DFT results

Q: What does LDA give for a neutral Sr interstitial in Sr2PdO3 [Immm] (30-atom cell)?
A: The calculated width of the largest electronic gap close to E_F is 0.269 eV and the calculated energy separation between the highest filled and lowest empty states is 0.048 eV.

Task: estimate the HSE06@PBE result for a neutral S self-interstitial (S_i) in Zn3S2Se [I-4m2] ((001)-oriented, in-plane biaxial strain of -1.5%, supercell size 30 atoms).
Answer: calculated width of the largest electronic gap close to E_F 2.909 eV and calculated energy separation between the highest filled and lowest empty states 2.909 eV

Q: What does HSEsol give for a neutral vacant O site (VO) (next to 2 Mg and 4 Zn) in ordered Mg0.6Zn0.4O [C2/m] (30-atom supercell)?
A: The calculated width of the largest electronic gap close to E_F is 2.853 eV and the calculated energy separation between the highest filled and lowest empty states is 2.853 eV.

Q: What does PBEsol+D3(BJ) give for a neutral Al self-interstitial (Al_i) in aluminum gallium phosphide (Al2GaP3) [P3m1] (24-atom supercell)?
A: The calculated width of the largest electronic gap close to E_F is 0.521 eV and the calculated energy separation between the highest filled and lowest empty states is 0.000 eV.

Q: What does B3LYP give for a neutral vacant O site (VO) (site 5 of 6) in magnesium zinc oxide (Mg5ZnO6) [Amm2] (48-atom supercell)?
A: The calculated width of the largest electronic gap close to E_F is 3.439 eV and the calculated energy separation between the highest filled and lowest empty states is 3.439 eV.

Task: estimate the PBE result for InGaAl2O6 [R3].
Answer: calculated width of the largest electronic gap close to E_F 2.970 eV and calculated energy separation between the highest filled and lowest empty states 2.970 eV

Q: What does PBE+D3(BJ) give for GaB5As6 [Cm]?
A: The calculated width of the largest electronic gap close to E_F is 0.520 eV and the calculated energy separation between the highest filled and lowest empty states is 0.520 eV.

Q: What does HSE06@PBE give for ordered Sn0.25Ge0.25Si0.5O2 [Cmmm]?
A: The calculated width of the largest electronic gap close to E_F is 4.469 eV and the calculated energy separation between the highest filled and lowest empty states is 4.469 eV.

Q: What does PBE+D3(BJ) give for substitutional Sb on the Mg site (SbMg) in ilmenite magnesium metastannate (substituted fraction x = 1/8)?
A: The calculated width of the largest electronic gap close to E_F is 1.446 eV and the calculated energy separation between the highest filled and lowest empty states is 0.000 eV.
Experiment gives MgSnO3 (phase not stated) an optical gap of 3.38 eV (film, direct allowed, spray-deposited from 1:1 Mg:Sn solution, annealed at 500 C, Tauc plot).

Task: estimate the r2SCAN result for a two-dimensional structure of WSTe.
Answer: calculated width of the largest electronic gap close to E_F 1.271 eV and calculated energy separation between the highest filled and lowest empty states 1.271 eV

Task: estimate the PBEsol0 result for ordered AlP0.5As0.5 [R3m] (biaxially strained by +1.2% in the (0001) plane ({111} in cubic notation)).
Answer: calculated width of the largest electronic gap close to E_F 2.936 eV and calculated energy separation between the highest filled and lowest empty states 2.936 eV

Q: What does HSE06 give for tin platinum sulfide (SnPtS4) [P2/m]?
A: The calculated width of the largest electronic gap close to E_F is 1.346 eV and the calculated energy separation between the highest filled and lowest empty states is 1.346 eV.

Q: What does PBEsol give for a neutral Al vacancy in GaAlO3 [R-3] (40-atom cell)?
A: The calculated width of the largest electronic gap close to E_F is 3.715 eV and the calculated energy separation between the highest filled and lowest empty states is 0.000 eV.
In the lab, GaAlO3 (alloy, R-3c) shows a band gap of 6.45 eV (film, XPS energy-loss onset).

Q: What does mBJ give for substitutional Pb on the In site (PbIn) in indium mononitride (substituted fraction x = 1/18)?
A: The calculated width of the largest electronic gap close to E_F is 0.510 eV and the calculated energy separation between the highest filled and lowest empty states is 0.000 eV.
In experiments on undoped InN (wurtzite, P63mc), the band gap is 0.7 eV (298 K, approximate).

Q: What does r2SCAN give for Sc2O2Se [I4/mmm]?
A: The calculated width of the largest electronic gap close to E_F is 1.576 eV and the calculated energy separation between the highest filled and lowest empty states is 1.576 eV.

Task: estimate the HSEsol result for a neutral Mo self-interstitial (Mo_i) in 3R-molybdenum(IV) selenide [R3m] (36-atom supercell).
Answer: calculated width of the largest electronic gap close to E_F 0.399 eV and calculated energy separation between the highest filled and lowest empty states 0.392 eV
When MoSe2 (3-layer polytype, R3m) is measured, the optical gap is 1.51 eV (nanostructure, 2 layers, photoluminescence).

Q: What does r2SCAN give for a two-dimensional structure of Hf3SnSe2S6?
A: The calculated width of the largest electronic gap close to E_F is 0.333 eV and the calculated energy separation between the highest filled and lowest empty states is 0.333 eV.

Q: What does HSE06 give for VBrCl [Cm]?
A: The calculated width of the largest electronic gap close to E_F is 3.954 eV, the calculated energy separation between the highest filled and lowest empty states is 3.954 eV and the maximum spin magnetic moment on a single atom is 2.460 μB.

Q: What does r2SCAN0 give for a neutral In-on-Al antisite (next to 4 Sb) in In3Al2AsSb4 [Cm] (30-atom cell)?
A: The calculated width of the largest electronic gap close to E_F is 1.704 eV and the calculated energy separation between the highest filled and lowest empty states is 1.704 eV.

Q: What does revPBE give for Hf substituting for Y in YAlO3 [R32] (1 in 8)?
A: The calculated width of the largest electronic gap close to E_F is 3.724 eV and the calculated energy separation between the highest filled and lowest empty states is 0.489 eV.

Task: estimate the PBE0@PBE result for a neutral Se-on-S antisite (next to 2 Pt and 1 Sn) in SnPtS3Se [Ima2] (24-atom cell).
Answer: calculated width of the largest electronic gap close to E_F 1.837 eV and calculated energy separation between the highest filled and lowest empty states 1.837 eV

Task: estimate the HSE06 result for lead hafnium oxide [Pbam].
Answer: calculated width of the largest electronic gap close to E_F 3.741 eV and calculated energy separation between the highest filled and lowest empty states 3.741 eV
In experiments on PbHfO3 (Pbam), the band gap is 3.4 eV (perovskite, optical measurement).

Q: What does PBE0@PBE give for scheelite-type SrMoO4 [I41/a]?
A: The calculated width of the largest electronic gap close to E_F is 6.332 eV and the calculated energy separation between the highest filled and lowest empty states is 6.332 eV.

Task: estimate the PBE+D3(BJ) result for As substituting for S (next to 3 In) in InGaSSe [P3m1] (1 in 8) (remark: doubtful: the moment doesn't fit the electron count, so bands are partly filled on this k-mesh).
Answer: calculated width of the largest electronic gap close to E_F 0.348 eV and calculated energy separation between the highest filled and lowest empty states 0.000 eV